Simulation summary

Formula & Space group & Case & Method & Remark & Result & lab value \\
\hline
tetragonal ZnAuPS₄ & #82 & - & r²SCAN & - & cell volume per atom 21.7 Å^3/atom & - \\
rhombohedral Bi₄Ti₂SnO₁₂ & #146 & - & r²SCAN & - & density 8.20 g/cm³; signed distance to the hull of all other phases (positive above) 64 meV per atom; E_coh 4.93 eV per atom & - \\
orthorhombic LiMg₂In₃ & #51 & - & r²SCAN & - & bandwidth of hyperbolic dispersion 0.00 eV; chroma C* 1; perceptual lightness L* 92; color coordinate a* 1; b* 1; minimum plasma energy over polarizations 6.35 eV & - \\
tetragonal ScCo₂Ge₂ & #139 & wavelength: 633, thickness: 10 & GGA-PBEsol & - & minimum plasma energy over polarizations 3.09 eV; ratio of the second-largest to the largest principal plasma energy 0.64; power reflection coefficient at 633 nm 44 %; −Re(ε)/Im(ε) at a wavelength of 633 nm 0.00; perceptual lightness L* 71; color coordinate a* 4 & - \\
rhombohedral NaSc(SO₄)₂ & #146 & - & r2SCAN+rVV10 & - & signed distance to the hull of all other phases (positive above) 40 meV per atom & - \\
orthorhombic CsHfF₅ & #35 & - & r²SCAN & - & electronic contribution to the dielectric constant 2.30; lowest optical phonon frequency at Γ -66 cm-1; highest optical phonon frequency for q → 0 including the nonanalytic term 639 cm-1 & - \\
hexagonal KMg(SO₄)F & #173 & - & r²SCAN & - & formation energy from the elements -2.29 eV per atom & - \\
LiIr2Ga & Fm-3m & - & anisotropic Eliashberg theory in PBEsol & - & superconducting critical temperature T_c (anisotropic Migdal–Eliashberg) 2.1 K & - \\
LaRhP & P63/mmc & - & anisotropic Eliashberg theory in PBEsol & - & superconducting critical temperature T_c (anisotropic Migdal–Eliashberg) 14.2 K & LaRhP (phase not stated): superconducting temperature = 2.5 K \\
rhombohedral ordered Cs₀.₅Na₀.₅AcO₂ & #160 & - & r²SCAN & without LO-TO splitting & highest-frequency Γ mode without LO–TO splitting 468 cm-1 & - \\
LiGaSiTe4 & I-4 & - & HSE & - & calculated E_g^dir 2.74 eV; density 4.56 g/cm³ & - \\
Fe2Se3 & Imm2 & - & r²SCAN & - & magnetic moment per atom 0.00 Bohr magnetons per atom & - \\
tetragonal La₃Th & #139 & - & r2SCAN+rVV10 & - & magnetic moment per atom 0.00 Bohr magnetons per atom & - \\
MgRh6BeP3 & P-6m2 & - & r²SCAN & - & density 8.41 g/cm³; signed distance to the hull of all other phases (positive above) 74 meV per atom; E_coh 5.13 eV per atom; DOS at the Fermi level 0.39 per eV per atom & - \\
rhombohedral TlSmO₂ & #166 & - & r²SCAN & - & cell volume per atom 17.9 Å^3/atom & - \\
hexagonal BaCuBi & #194 & - & r2SCAN+rVV10 & - & magnetic moment per atom 0.00 Bohr magnetons per atom & - \\
Cs2WCl6 & I4/mmm & - & r2SCAN+rVV10 & - & density 4.17 g/cm³; signed distance to the hull of all other phases (positive above) -55 meV per atom; E_coh 3.76 eV per atom & - \\
PrPd2Si2 & I4/mmm & (112) surface & r²SCAN & - & workfunction 4.05 eV & - \\
trigonal LaMg₂As₂ & #164 & - & r²SCAN & - & density 4.65 g/cm³; signed distance to the hull of all other phases (positive above) 10 meV per atom; E_coh 3.74 eV per atom; DOS at the Fermi level 0.35 per eV per atom & - \\
rhombohedral NaZrSe₂ & #166 & - & r2SCAN+rVV10 & - & cell volume per atom 22.2 Å^3/atom & - \\
hexagonal LiSc₂CF₃ & #194 & temperature: 300 & Boltzmann equation in PET-MAD, on a structure that the potential relaxed and DFT didn't & - & off-diagonal share of the lattice thermal conductivity at 300 K in an MLIP-based BTE calculation 7 %; fractional four-phonon scattering rate Γ_4/Γ_tot of heat-carrying phonons at 300 K from the Boltzmann transport equation (BTE) using an ML interatomic potential 9 %; κ-weighted median phonon MFP (MLIP, BTE, 300 K) 8.1 nm & - \\
LiCrF4 & Cmmm & - & r2SCAN+U & the magnetic order is undecided & magnetic moment per atom 0.50 Bohr magnetons per atom & - \\
orthorhombic SrMgSi & #62 & - & r2SCAN with independent particles and r2SCAN's gap, where absorption reaches 1 per μm & by direct transitions alone, 0.48 eV above the indirect gap & E(α = 1 μm⁻¹) 0.72 eV & - \\
AcTe2S & Cmcm & - & r2SCAN+rVV10 & - & formation energy from the elements -1.53 eV per atom & - \\
K2NiF4-type barium orthostannate & - & - & r²SCAN & - & magnetic moment per atom 0.00 Bohr magnetons per atom & - \\
BiGaO3 & R3c & - & r2SCAN, of the electrons alone, at long wavelengths & - & refractive index n 2.349; birefringence magnitude 0.066 & - \\
tetragonal TaVAl₆ & #123 & - & r²SCAN & - & cell volume per atom 15.1 Å^3/atom & - \\
orthorhombic germanium selenide & - & - & HSE & - & calculated band gap 1.12 eV & band gap = 1.0 eV (single crystal, optical absorption) \\
YSc2Be2P2 & R-3m & - & r²SCAN & - & magnetic moment per atom 0.00 Bohr magnetons per atom & - \\
orthorhombic BaTeS₃ & #62 & - & r²SCAN & - & calculated band gap 2.17 eV & - \\
CdI2-type rhodium ditelluride & - & - & r²SCAN & - & calculated band gap 0.00 eV & RhTe2 (Pa-3): band gap = 0 eV (a metal, no gap) \\
hexagonal RaMo₃Se₃ & #176 & - & r2SCAN+rVV10 & - & cell volume per atom 23.1 Å^3/atom & - \\